Calculated properties

orthorhombic MgSc2O4 [#62]
functional: DD-RSH-CAM
calculated Eg: 7.31 eV

rhombohedral CdGa4As4S [#160]
functional: HSE
calculated Eg: 1.33 eV

CsY2F7 [Cmmm]
functional: evGW0
calculated Eg: 11.42 eV

tetragonal ZnCN2 [#122]
functional: HSE
calculated Eg: 4.90 eV
experiment: band gap = 4.32 eV (indirect gap)

2H-CuAlO2
functional: an optimally tuned hybrid with spin-orbit coupling
calculated Eg: 4.06 eV

cubic ordered CdTe0.25S0.75 [#215]
functional: HSE
calculated Eg: 1.61 eV

alpha-RbN3
functional: DD-r2SCANH with spin-orbit coupling
calculated Eg: 7.70 eV

La2Zr2O7 [Fd-3m]
functional: HSE
calculated Eg: 5.60 eV

cubic pyrochlore Bi2Ti2O7
functional: HSE06 with spin-orbit coupling
calculated Eg: 3.38 eV
experiment: band gap = 3.0 eV

tetragonal CrGe2 [#139], no spin
functional: r²SCAN
calculated Eg: 0.00 eV

orthorhombic HfTaN3 [#62]
functional: HSE
calculated Eg: 0.53 eV

orthorhombic PbAl2O4 [#40]
functional: an optimally tuned hybrid with spin-orbit coupling
calculated Eg: 6.11 eV